DFT results

Within r2SCAN+rVV10, Ca2ScVO6 in I4/m (+2% biaxial strain in the (001) plane, other dimensions held) is found to have an energy relative to the unstrained cell of 10.18 meV/atom and a mean in-plane stress, positive in tension of 6.867 GPa.

In experiments on unstrained CaNiGeH (P4/nmm), the volume is 15.56 Å³/atom (diffraction). CaNiGeH in P4/nmm (-1% biaxial strain in the (100) plane) was studied in PET-OMat-S (machine-learned potential), where its volume equals 15 Å³ per atom.

Within DFT-PBE, CaMn2SbBi in P3m1 is found to have a largest spin moment on one atom of 3.456 μB.

Within DFT-PBE, Ti2MoVSi4 in Pmm2 (+3% equibiaxial strain in (010)) is found to have a density of states within about 0.2 eV of the Fermi level of 0.721 states/eV per atom, an energy relative to the unstrained cell of 15.26 meV/atom and a mean in-plane stress, positive in tension of 4.824 GPa.

Within DFT-PBE, GaAlNP in Pmm2 (-1% equibiaxial strain in (001)) is found to have a volume of 15 Å³ per atom.

Within DFT (LDA), ε-InSe is found to have a lowest optical phonon at the zone centre (negative if imaginary) of 23.99 cm⁻¹.

InGaAlN3 in Cm was studied in DFT-PBEsol, where its energy of formation equals -0.6 eV per atom.

PbSn2C3 in P3m1 (-2% uniaxial strain along [0001]) was studied in PBE+D3, where its calculated band gap equals 0.8 eV.

TiNbSi4 in Amm2 was studied in PET-OMat-S (machine-learned potential), where its bulk modulus equals 144 GPa.

Within MACE-MPA-0 (machine-learned potential), TiCoCu2 in Pmmm (+0.75% uniaxial strain along [100]) is found to have an energy relative to the unstrained cell of 0.209 meV/atom and a uniaxial stress, positive in tension of 0.697 GPa.

LuScTi2O7 in C2/m was studied in DFT-PBE (remark: doubtful: it includes the strain energy of another functional's geometry), where its energy relative to the C2 order equals -1.988 meV/atom.

Within DFT-PBEsol, Ag6InSn in P4/mmm (remark: doubtful) is found to have a density of states within about 0.2 eV of the Fermi level of 0.325 states/eV per atom.